monoclinic ordered HgSe0.5S0.5 (Cm, monoclinic); SOGGA; polycrystalline shear modulus in the Voigt-Reuss-Hill approximation: 14.23 GPa; Hill-averaged Young's modulus: 39.37 GPa; maximum phonon frequency at Γ (simulation cell): 262.7 cm-1; ΔE_mix vs. P63mc HgSe and P63mc HgS: 5.416 meV/atom; Poisson's ratio ν_H in the Hill approximation: 0.383; longitudinal sound speed in the polycrystalline material: 3.082 km/s
tetragonal Sn2TiO4 (P42/mbc, tetragonal), As_O defect (next to 1 Sn and 2 Ti), 1 out of 16; ωB97X (remark: doubtful: a hybrid seldom loses a moment, so this one has probably kept a false state from its start); calculated width of the largest electronic gap close to E_F: 1.441 eV; calculated energy gap between occupied and unoccupied states: 0.000 eV; M_tot per cell: 0.000 μ_B; maximum local spin moment: 0.000 μ_B [experimental value: undoped Sn2TiO4 (P42/mbc): band gap 1.5 eV (powder, surface photovoltage spectroscopy)]